Simulation summary

formula, space group, functional, electronic band gap at the r2SCAN+SOC level [eV], experiment
C15H16INO, P-1, r2SCAN + SOC, 1.66, -
Na6HCl5, C2/m, r2SCAN + SOC, 5.36, -
BiAg2O3, Pnn2, r2SCAN + SOC, 0.92, "optical gap 1.25 eV (roughly, at an unstated temperature, by spectroscopic ellipsometry, on a polycrystal)"
C7H17NO7S, P-1, r2SCAN + SOC, 6.00, -
SrNaKCl4, Imma, r2SCAN + SOC, 5.47, -
La2GeBrCl, P3m1, r2SCAN + SOC, 0.57, -
half-Heusler IrZrAs, F-43m, r2SCAN + SOC, 0.48, -
Rb2C3O3N3H, Cmcm, r2SCAN + SOC, 5.07, optical gap 4.96 eV (UV absorption cut-off edge)
tetragonal yttrium oxychloride, P4/nmm, r2SCAN + SOC, 5.57, -
AuRbBr2Cl2, C2/c, r2SCAN + SOC, 1.61, -
C13H15N3O2S, P-1, r2SCAN + SOC, 4.42, -
Mg3AcP3, R-3, r2SCAN + SOC, 1.71, -
PtPb2Br8, C2/m, r2SCAN + SOC, 1.32, -
BaSF6, C2, r2SCAN + SOC, 4.77, -
C11H21N2O5P, P21, r2SCAN + SOC, 4.37, -
C6H4O2N2, P-1, r2SCAN + SOC, 2.02, -